Computed values

Task: estimate the GGA-PBE result for chalcopyrite TlCuS2 (No. 122).
Answer: theoretical E_g 0.00 eV

Task: estimate the r²SCAN result for the holmium rhodium silicide HoRh2Si2 (No. 139).
Answer: enthalpy of formation -1.19 eV per atom

Q: What does r²SCAN give for MnPdHg8 intermetallic (No. 221)?
A: The volumetric mass density is 11.61 g/cm3, the E_coh is 1.16 eV per atom and the total density of states (TDOS) at E_F is 0.28 per eV per atom.

Q: What does r2SCAN+U give for the potassium cobalt fluoride KCoF4 (No. 63)?
A: The volumetric mass density is 3.26 g/cm3.

Q: What does r²SCAN give for BeB2O4 (No. 82)?
A: The electronic contribution to the dielectric constant from r2SCAN is 2.98.

Q: What does GGA-PBE give for Cs2NaAlBi2 (Ibam)?
A: The volumetric mass density is 4.96 g/cm3, the decomposition energy (negative if stable) is -62 meV atom⁻¹ and the E_coh is 2.23 eV per atom.

Q: What does r²SCAN give for Li8Sb2O8(O2) (No. 7)?
A: The net spin moment is 0.00 Bohr magnetons per atom.

Task: estimate the r²SCAN result for clinopyroxene zinc metasilicate.
Answer: electronic contribution to the dielectric constant from r2SCAN 3.05

Task: estimate the DD-r2SCANH result for ScAl(BO3)2 (No. 148).
Answer: theoretical E_g 8.15 eV

Q: What does GGA-PBE give for the manganese tantalum oxide MnTa3O6 (No. 193)?
A: The enthalpy of formation is -2.20 eV per atom.

Task: estimate the HSE result for the lead lanthanum fluoride Pb2LaF7 (No. 44).
Answer: net spin moment 0.00 Bohr magnetons per atom

Task: estimate the r²SCAN result for CsSbBr6 (No. 166).
Answer: electronic contribution to the dielectric constant from r2SCAN 4.15

Q: What does r²SCAN give for the yttrium manganese aluminum silicide YMn6AlSi5 (No. 99)?
A: The volumetric mass density is 5.47 g/cm3, the decomposition energy (negative if stable) is 72 meV atom⁻¹, the E_coh is 4.26 eV per atom and the total density of states (TDOS) at E_F is 0.47 per eV per atom.

Q: What does r2SCAN+rVV10 give for HgTlSi5As3 (No. 156)?
A: The mean atomic volume is 25.1 Å^3/atom.

Q: What does HSE give for LaCm3O6 (No. 156)?
A: The theoretical minimum direct band gap is 4.53 eV.

Q: What does r²SCAN give for CrWN2 (P-6m2) (no spin)?
A: The volumetric mass density is 11.89 g/cm3, the E_coh is 5.59 eV per atom and the total density of states (TDOS) at E_F is 0.796 per eV per atom.

Q: What does r²SCAN give for the barium scandium ruthenium oxide Ba2ScRuO6 (No. 225)?
A: The O2 release energy is 5.32 eV per molecule and the weight fraction released as O2 in the first step is 7.7 %.

Task: estimate the r²SCAN result for the copper titanium selenide Cu4TiSe4 (No. 111).
Answer: net spin moment 0.00 Bohr magnetons per atom

Task: estimate the r2SCAN+rVV10 result for Rb2PbCl4 (I4/mmm).
Answer: enthalpy of formation -1.87 eV per atom

Task: estimate the GGA-PBE result for the lanthanum aluminum carbide La3AlC (No. 221).
Answer: volumetric mass density 5.37 g/cm3, decomposition energy (negative if stable) 54 meV atom⁻¹, E_coh 4.98 eV per atom and total density of states (TDOS) at E_F 0.79 per eV per atom

Q: What does r²SCAN give for the cobalt iron oxide CoFeO3 (No. 33)?
A: The net spin moment is 0.00 Bohr magnetons per atom.

In the lab, As2O3 (P21/c) shows a volume of 16.34 Å³/atom (298 K, diffraction).
Q: What does r2SCAN+rVV10 give for arsenic trioxide (As2O3) (No. 43)?
A: The mean atomic volume is 16.7 Å^3/atom.

Task: estimate the r²SCAN result for the cesium thallium oxide CsTlO2 (No. 166).
Answer: volumetric mass density 8.31 g/cm3

Q: What does r2SCAN+U give for the mercury manganese fluoride Hg2MnF6 (No. 162)?
A: The net spin moment is 0.00 Bohr magnetons per atom.